First-principles data

DFT (PBEsol) predicts that Pd₄Au₃Al [I4/mmm, tetragonal] (remark: without LO-TO splitting) has a highest phonon wavenumber at q = 0 (without LO–TO splitting) of 234 1/cm.

PET-OMat-S (machine-learned potential) gives RbNaLi₂Te₂ [P4mm, tetragonal] (remark: without LO-TO splitting) a highest phonon wavenumber at q = 0 (without LO–TO splitting) of 332 1/cm.

DFT (PBEsol) predicts that Cd₃ZnSe₃Te [Pm, monoclinic] (-1.6% isotropic strain within the (010) plane) (remark: without LO-TO splitting) has a highest phonon wavenumber at q = 0 (without LO–TO splitting) of 220 1/cm.

rVV10 predicts that GeBi₂Se₄ [R3̄m, rhombohedral] (P = 1.5 GPa) (remark: without LO-TO splitting) has a highest phonon wavenumber at q = 0 (without LO–TO splitting) of 178 1/cm.

r²SCAN+D3(BJ) predicts that ZrSnSe₄ [P2/m, monoclinic] (remark: without LO-TO splitting) has a highest phonon wavenumber at q = 0 (without LO–TO splitting) of 252 1/cm.

SevenNet-l3i5 (machine-learned potential) gives Sc₂Ru₃Ir [R3̄m, rhombohedral] (at the lattice parameters of Sc₂Fe₃Ir) (remark: without LO-TO splitting) a highest phonon wavenumber at q = 0 (without LO–TO splitting) of 363 1/cm.

PET-OMat-S (machine-learned potential) predicts that CdGeAsSb [Cc, monoclinic] (biaxially strained by +2% in the (100) plane, cell otherwise fixed) (remark: without LO-TO splitting) has a highest phonon wavenumber at q = 0 (without LO–TO splitting) of 221 1/cm.

r2SCAN meta-GGA gives ScPdAs [F4̄3m, cubic] (remark: without LO-TO splitting) a highest phonon wavenumber at q = 0 (without LO–TO splitting) of 230 1/cm.

DFT (PBEsol) predicts that Mg₃Pb₃Se₅Te [P3m1, trigonal] (at the lattice parameters of Mg₃Cd₃Se₅Te) (remark: without LO-TO splitting) has a highest phonon wavenumber at q = 0 (without LO–TO splitting) of 328 1/cm.

HSE06 hybrid DFT predicts that ZrCuSn [P6₃mc, hexagonal] (+0.5% isotropic strain within the (0001) plane) (remark: without LO-TO splitting) has a highest phonon wavenumber at q = 0 (without LO–TO splitting) of 209 1/cm.

PET-OMat-S (machine-learned potential) predicts that CaCu₂Al [P6₃/mmc, hexagonal] (remark: without LO-TO splitting) has a highest phonon wavenumber at q = 0 (without LO–TO splitting) of 327 1/cm.

BEEF-vdW gives HfPtPd₂ [P4/mmm, tetragonal] (remark: without LO-TO splitting) a highest phonon wavenumber at q = 0 (without LO–TO splitting) of 191 1/cm.

MACE-MPA-0 (machine-learned potential) gives BeCd₂Zn₅S₈ [R3m, rhombohedral] (remark: without LO-TO splitting) a highest phonon wavenumber at q = 0 (without LO–TO splitting) of 538 1/cm.

r2SCAN meta-GGA predicts that ZnIr₂Te₄ [Fd3̄m, cubic] (remark: without LO-TO splitting) has a highest phonon wavenumber at q = 0 (without LO–TO splitting) of 206 1/cm.

DFT (PBEsol) gives Mg2AuAg [Fm-3m] (remark: without LO-TO splitting) a highest phonon wavenumber at q = 0 (without LO–TO splitting) of 258 1/cm.

DFT (PBEsol) predicts that CdZn₂Se₃ [P31m, trigonal] (remark: without LO-TO splitting) has a highest phonon wavenumber at q = 0 (without LO–TO splitting) of 223 1/cm.

HISS predicts that L21 ScPd₂In (remark: without LO-TO splitting) has a highest phonon wavenumber at q = 0 (without LO–TO splitting) of 214 1/cm.

PBEsol+D3 gives carbonyl sulfide [R3m, rhombohedral] (remark: without LO-TO splitting) a highest phonon wavenumber at q = 0 (without LO–TO splitting) of 2015 1/cm. As measured, COS (R3m) has a highest zone-centre phonon of 2004 cm⁻¹ (film, 65 K, infrared transmission at normal incidence).

DFT-LDA gives cesium tin bromide [I4/mcm, tetragonal] (remark: without LO-TO splitting) a highest phonon wavenumber at q = 0 (without LO–TO splitting) of 159 1/cm.

HSE06 hybrid DFT gives Ba2FeAuN [P4/mmm] (remark: without LO-TO splitting) a highest phonon wavenumber at q = 0 (without LO–TO splitting) of 580 1/cm.

HSE06 hybrid DFT predicts that Pb3Ga3Ge2SbO14 [P321] (remark: without LO-TO splitting) has a highest phonon wavenumber at q = 0 (without LO–TO splitting) of 850 1/cm.

PET-OMAD-S (machine-learned potential) predicts that Ca2Ga3Al [Cm] (remark: without LO-TO splitting) has a highest phonon wavenumber at q = 0 (without LO–TO splitting) of 287 1/cm.

r²SCAN+D3(BJ) gives VNO₂F₆ [Cmmm, orthorhombic] (P = 4 GPa) (remark: without LO-TO splitting) a highest phonon wavenumber at q = 0 (without LO–TO splitting) of 2463 1/cm.

HSE12s+SOC predicts that CaLiZrIn [F4̄3m, cubic] (remark: without LO-TO splitting) has a highest phonon wavenumber at q = 0 (without LO–TO splitting) of 304 1/cm.